First-principles data

| Compound | Space group | Case | Method | Remark | Result | lab value |
|---|---|---|---|---|---|---|
| trigonal AlInN4Y2 | P3m1, no. 156 | -0.5% (0001) biaxial strain | CHGNet 0.3.0 (machine-learned potential) | - | volume 15.9 Å³ per atom | - |
| cubic W | Im-3m, no. 229 | - | r2SCAN | - | density of states within about 0.2 eV of the Fermi level 0.396 states/eV per atom; mean Fermi velocity 8.708 10⁵ m/s; shear modulus (Hill average) 159.7 GPa; Young's modulus (Hill average) 412.6 GPa; elastic constant C11 572.3 GPa; elastic constant C12 210.0 GPa | shear modulus = 148 GPa (approximate, sample dependent), Young's modulus = 406 GPa, C11 = 501 GPa (bcc), C12 = 205 GPa (bcc) |
| fluorite TiO2 | Fm-3m | at 6 GPa | HSE06 | - | calculated band gap 2.65 eV | TiO2 (phase not stated) at ambient pressure: band gap = 3.0 eV (298 K) |
| CuPt-ordered Ga0.5Al0.5As | - | +2.4% (0001) biaxial strain | SCAN | - | volume 23.7 Å³ per atom | - |
| HfVSi4 | Amm2 | at 5 GPa | r2SCAN | - | density of states within about 0.2 eV of the Fermi level 0.528 states/eV per atom | - |
| monoclinic AlGaIn2S6 | Cm, no. 8 | - | PBEsol | doubtful | hole mass (harmonic mean over directions) 0.680 m_e | - |
| trigonal CdHg3O6Zn2 | P3m1, no. 156 | at 3 GPa | BLYP | - | calculated band gap 0.00 eV | - |
| cubic CdGa2Se4 | Fd-3m, no. 227 | - | LDA | - | volume 23.0 Å³ per atom | CdGa2Se4 (I-4): volume = 25.28 Å³/atom (diffraction) |
| Y3NTe3 | P-62m | - | r2SCAN | - | hole mass (harmonic mean over directions) 1.764 m_e | - |
| 2H-SSeW | - | +1% (0001) biaxial strain | rev-vdW-DF2 | - | energy relative to the unstrained cell 2.882 meV/atom; mean in-plane stress, positive in tension 2.479 GPa | - |
| rhombohedral ordered Ta0.5Nb0.5As | R-3m, no. 166 | - | TPSS | doubtful: it includes the strain energy of another functional's geometry | formation energy -0.11 eV per atom | - |
| cubic AlAuCr4S8 | F-43m, no. 216 | ferromagnetic configuration | PBE | - | formation energy -0.70 eV per atom | - |
| tetragonal MgO | P4/mmm, no. 123 | - | LDA | - | volume 15.4 Å³ per atom | MgO (Fm-3m): volume = 9.44 Å³/atom (diffraction) |
| orthorhombic AgCu3Ti4 | Amm2, no. 38 | - | EAM (force field) | doubtful: it relaxed to a cell whose proportions differ from the given one's by over 8% | volume 15.7 Å³ per atom | - |
| monoclinic Ag7LiO4 | C2/m, no. 12 | - | mBJ | - | calculated smallest direct gap 0.936 eV | - |
| tetragonal B2Fe5Hf3 | P4/mbm, no. 127 | - | PBE | - | formation energy -0.46 eV per atom | - |
| rutile F2Zn | - | under uniaxial strain of +3% in the [001] direction | LDA | - | hole mass (harmonic mean over directions) 2.979 m_e; energy relative to the unstrained cell 3.702 meV/atom; uniaxial stress, positive in tension 3.610 GPa | - |
| hexagonal Pd2Si | P-62m, no. 189 | - | r2SCAN | - | volume 14.1 Å³ per atom | volume = 13.94 Å³/atom (diffraction) |
| orthorhombic GaIn2P3 | Imm2, no. 44 | - | HSEsol | - | calculated smallest direct gap 1.671 eV | - |
| monoclinic PtSn2Te8Zr | C2/m, no. 12 | - | rSCAN | - | density of states within about 0.4 eV of the Fermi level 0.426 states/eV per atom | - |
| hexagonal ordered Si0.5Sn0.5 | P63mc, no. 186 | - | PBE | - | bulk modulus 56 GPa | - |
| orthorhombic B4PbZn | Pmmm, no. 47 | - | PBEsol | - | density of states within about 0.2 eV of the Fermi level 0.250 states/eV per atom | - |
| monoclinic CrLiO2 | C2/m, no. 12 | - | PBE+U | - | net magnetic moment 0.00 μB per atom | - |
| GeC | R-3m | - | PET-OMat-S (machine-learned potential) | - | lowest optical phonon at the zone centre (negative if imaginary) 127.7 cm⁻¹ | - |